Computed values

Formula & Space group & Method & Result & experimental value \\
\hline
WTaSe$_{3}$Te & P3m1 & PBE+D3(BJ) & volume 21.7 Å³/atom & - \\
Ga$_{2}$O$_{3}$ & P$\bar{3}$m1 & PBE & shear modulus (Hill average) 14.48 GPa; Young's modulus (Hill average) 39.70 GPa; elastic constant C11 227.0 GPa; elastic constant C12 187.1 GPa; elastic constant C13 6.99 GPa & Ga2O3 (C2/m): shear modulus 79.9 GPa (single crystal, resonant ultrasound spectroscopy); Ga2O3 (β, C2/m): Young's modulus 261 GPa (single crystal, nanomechanical resonators) \\